Computed values

| Formula | Space group | System | Functional | Remark | Result | expt. |
|---|---|---|---|---|---|---|
| Ag3Bi2SbSe6 | P-3m1, #164 | on the lattice of Ag3Bi2SbS6 | r2SCAN meta-GGA | - | calculated smallest valence-to-conduction band gap at the same k-point 0.619 eV | - |
| TiO2 | P6222 | -2% biaxial strain in the (10-10) plane | optB88-vdW | doubtful | hole conductivity effective mass (directional harmonic mean) 1.785 m₀ | unstrained TiO2 (anatase, I41/amd): hole mass = 0.8 m_e (298 K) |
| SnSi2 | P3m1 | - | HSEsol | - | calculated smallest valence-to-conduction band gap at the same k-point 0.652 eV | - |
| PdPtSi2 (palladium platinum silicide) | P2_1/m, #11 | - | DFT (PBEsol) | - | lattice parameter a 5.543 angstrom; unit-cell parameter b 3.555 angstrom; cell parameter along the c axis 5.978 angstrom; mass density 10.08 g/cc; average nearest-neighbor distance ⟨d_NN⟩ 2.425 angstrom; conventional unit cell angle β 90.12 degrees | - |
| zincite (ZnO) | - | +1% uniaxial strain along [11-20] | Tersoff (force field) | - | E_strain 0.352 meV atom⁻¹; longitudinal stress in uniaxial tension (+) or compression (−) 0.773 GPa | - |
| ThB2C | R-3m, #166 | - | DFT (PBEsol) | - | calculated energy gap 0.00 eV | - |
| PbGe2SeTe2 | P3m1 | - | MACE-MPA-0 (machine-learned potential) | - | softest optical mode frequency at q = 0 (negative if unstable) 39.98 1/cm | - |
| cubic HfO2 | Fm-3m, #225 | - | LAK | - | isotropic Poisson ratio (VRH) 0.305; isotropic aggregate V_P 6.305 km/s; polycrystalline transverse sound velocity 3.337 km/s; Debye characteristic temperature from elastic data 501.2 K | HfO2 (P21/c): Debye temperature = 484 K (polycrystal, from elastic constants, from sonic-resonance elastic moduli); HfO2 (phase not stated): Poisson's ratio = 0.25 (bulk value) |